Calculated properties

PBEsol run on triclinic ZnTlAlSe₂STe in P1 finished: volume = 26.1 Å³/atom
PBEsol run on PtTe2 in P-3m1 finished: volume = 24.2 Å³/atom; vs measured: volume 24.43 Å³/atom (diffraction)
r2SCAN+rVV10 run on rhombohedral MoSn₂S₆ in R3̄ finished: volume = 21.9 Å³/atom
r²SCAN run on monoclinic Cu₂HgSnTeSe₃ in Cm finished: volume = 26.0 Å³/atom
PBEsol run on Mg2Cd3HgTe6 in P3m1 finished: volume = 33.9 Å³/atom
LDA run on Hf2PtSe6 in R-3 finished: volume = 22.5 Å³/atom
HSE06 run on CdTlSbTe in R3m finished: volume = 36.4 Å³/atom
PET-OMat-S (machine-learned potential) run on tetragonal ordered Si₀.₈₇₅Ge₀.₁₂₅ in I4̄2m finished: volume = 20.8 Å³/atom
HSE06 run on rhombohedral CaIn₂PbBr₆ in R3 finished: volume = 37.7 Å³/atom
PBEsol run on rhombohedral ordered CaS₀.₅Se₀.₅ in R3̄m, (0001) biaxial strain, ε = +1.5% finished: volume = 24.3 Å³/atom
r²SCAN run on rhombohedral ordered In₀.₂Ga₀.₈P in R3m, [0001] axis strained uniaxially by +1% finished: volume = 21.4 Å³/atom
SCAN run on trigonal ordered Mg₀.₂₅Cd₀.₇₅S₀.₇₅Se₀.₂₅ in P3m1, under 2 GPa finished: volume = 24.6 Å³/atom
PBEsol run on In4Sb3Bi in P-43m finished: volume = 35.4 Å³/atom
PET-OMat-S (machine-learned potential) run on Ta2Nb2Mn in Fmmm finished: volume = 16.7 Å³/atom
r²SCAN run on Ti2Co2Ag in Immm (remark: doubtful) finished: volume = 14.4 Å³/atom
rVV10 run on tetragonal Hf₃Te₂ in I4/mmm, [100] axis strained uniaxially by +1.5% finished: volume = 25.8 Å³/atom